{"compound": "ordered Hf0.25Ti0.75N", "space_group": "Pm-3m, #221", "method": "r2SCAN, at 300 K with vibrations", "phonon-corrected volume V at 300 K from the r2SCAN meta-GGA [Å3/atom]": 10.23}
{"compound": "Ba2MnReO6", "space_group": "Fm-3m", "method": "r2SCAN, at 300 K with vibrations", "phonon-corrected volume V at 300 K from the r2SCAN meta-GGA [Å3/atom]": 13.77}
{"compound": "fergusonite YNbO4", "space_group": "C2/c, #15", "method": "r2SCAN, at 300 K with vibrations", "phonon-corrected volume V at 300 K from the r2SCAN meta-GGA [Å3/atom]": 12.46, "experiment": "volume = 12.36 Å³/atom (diffraction)"}
{"compound": "Cu4TiTe4", "space_group": "I-42m, #121", "method": "r2SCAN, at 300 K with vibrations", "phonon-corrected volume V at 300 K from the r2SCAN meta-GGA [Å3/atom]": 24.11}